DFT results

AlNbO4 (aluminum orthoniobate) (Cmmm, no. 65) by MACE-MPA-0 (machine-learned potential) -> volume per atom 10.7 Å3/atom
In2GaSbAs2 (P3m1) by GGA-PBE -> volume per atom 29.6 Å3/atom
NbMnP (Pnma, no. 62) by SevenNet-0 (machine-learned potential) -> volume per atom 13.2 Å3/atom
zinc-blende cadmium(II) selenide (F-43m, no. 216) by MACE-MPA-0 (machine-learned potential) -> volume per atom 30.3 Å3/atom [expt.: CdSe (P63mc): volume = 28.05 Å³/atom (diffraction)]